DFT results

Task: estimate the r²SCAN+rVV10 result for Cd2NF (space group P-3m1) (on the lattice of Ca2NF).
Answer: calculated band gap 0.00 eV
Experiment gives unstrained Cd2NF (alloy, Fm-3m) an optical gap of 2.48 eV (298 K, UV-vis diffuse reflectance).

Task: estimate the LDA result for NbW2MoSe8 (space group Imm2) (at 4.5 GPa).
Answer: calculated band gap 0.00 eV